Calculated properties

- rhombohedral Ca-Pt-Cu compound CaPtCu2 (space group R3m): r2SCAN+rVV10 mean atomic volume 18.7 A^3/atom
- InGaN2 (space group P3m1), at 1.5 GPa: vdW-DF-C09 mean atomic volume 13.6 A^3/atom
- tetragonal Ag-Cu compound AgCu5 (space group P4/mmm), at p = 10 GPa: PET-MAD-S 1.6 (machine-learned potential) mean atomic volume 11.7 A^3/atom
- Mn2AlB2 MAB phase (space group Cmmm), +2% uniaxial strain along [100]: GGA-PBEsol mean atomic volume 8.9 A^3/atom; vs measured: unstrained Mn2AlB2 (Cmmm): volume 9.35 Å³/atom (diffraction)
- ZnCdHg2SeTe3 (space group Pmm2): rev-vdW-DF2 mean atomic volume 32.3 A^3/atom
- rhombohedral ordered In0.5GaAl0.5O3 (space group R-3), (0001) plane strained biaxially by +1.5%: MACE-MPA-0 (machine-learned potential) mean atomic volume 11.1 A^3/atom
- monoclinic potassium gold sulfide (KAuS3) (space group C2/c): r2SCAN meta-GGA mean atomic volume 27.2 A^3/atom
- Pt3SSe2Te3 (space group P3m1), +3% uniaxial strain along [1-100]: rVV10 mean atomic volume 23.8 A^3/atom
- bcc SF6 (space group Im-3m), at 4 GPa: MACE-MPA-0+D3(BJ) (machine-learned potential) mean atomic volume 12.5 A^3/atom; vs measured: SF6 (C2/m) at ambient pressure: volume 12.64 Å³/atom (diffraction)
- trigonal aluminum lead oxide (AlPbO3) (space group P-31m): r2SCAN meta-GGA mean atomic volume 14.9 A^3/atom
- orthorhombic ordered In0.25Ga0.75As (space group Pmm2), (010) plane strained biaxially by +1%: HSE06 hybrid DFT mean atomic volume 24.6 A^3/atom
- monoclinic Sc-Co-Ru-Ir compound Sc2Co2RuIr (space group C2/m): r2SCAN meta-GGA mean atomic volume 15.2 A^3/atom
- L12 Ni3Fe (space group Pm-3m), -3% strain applied along the [110] axis: GGA-PBEsol mean atomic volume 10.5 A^3/atom; vs measured: unstrained Ni3Fe (Pm-3m): volume 11.14 Å³/atom (diffraction)
- triclinic HgI2Br (space group P1): SCAN+rVV10 mean atomic volume 37.6 A^3/atom
- orthorhombic ordered SrS0.25Se0.75 (space group Pmmm): GGA-PBEsol mean atomic volume 28.9 A^3/atom
- orthorhombic La-Pd-Cu compound La2PdCu (space group Amm2): GGA-PBEsol mean atomic volume 24.3 A^3/atom
- monoclinic ordered In0.25Ga0.75P0.5Sb0.5 (space group Pm), -3% strain applied along the [100] axis: HSE06 hybrid DFT mean atomic volume 25.2 A^3/atom
- tetragonal calcium magnesium rhodium nitride (CaMg3Rh4N4) (space group I-42m): AM05 mean atomic volume 13.9 A^3/atom
- LaAu2ZnGa2 (space group P-3m1): HSE06 hybrid DFT mean atomic volume 20.3 A^3/atom
- tetragonal magnesium nickel silicide (MgNi2Si2) (space group I4/mmm): PET-OMat-S (machine-learned potential) mean atomic volume 14.2 A^3/atom
- monoclinic AgBSe2 (space group C2/m): GGA-PBEsol mean atomic volume 19.6 A^3/atom
- rhombohedral hafnium boride (Hf2B) (space group R3m): optB88-vdW mean atomic volume 16.2 A^3/atom
- monoclinic PbSi3C3Sn (space group Pm): HSE06 hybrid DFT mean atomic volume 15.5 A^3/atom
- monoclinic potassium lanthanum bromide (K3LaBr6) (space group C2/m): MACE-MPA-0+D3(BJ) (machine-learned potential) mean atomic volume 38.8 A^3/atom
- AlB2-type MgB2 (space group P6/mmm): GGA-PBEsol mean atomic volume 9.5 A^3/atom; vs measured: volume 9.68 Å³/atom (diffraction)
- hcp hafnium: rMS-RPBEl mean atomic volume 22.0 A^3/atom; vs measured: volume 22.35 Å³/atom (diffraction)
- rhombohedral ordered MgSe0.5Te0.5 (space group R3m), (0001) plane strained biaxially by -3.6%: r2SCAN meta-GGA mean atomic volume 28.4 A^3/atom
- Ba2CaMg6Sb6 (space group P-31m): r2SCAN meta-GGA mean atomic volume 31.3 A^3/atom
- orthorhombic Au-In-Sn compound AuInSn (space group Pmn2_1): r2SCAN+SOC mean atomic volume 24.6 A^3/atom
- orthorhombic Y-Pt-Ag compound YPtAg (space group Cmcm): HSE06 hybrid DFT mean atomic volume 20.5 A^3/atom
- monoclinic In2Ga4AsP3Sb2 (space group C2): optB88-vdW mean atomic volume 26.4 A^3/atom
- trigonal Pd-Mg-In compound Pd3Mg2In (space group P-3m1): DFT-LDA mean atomic volume 15.5 A^3/atom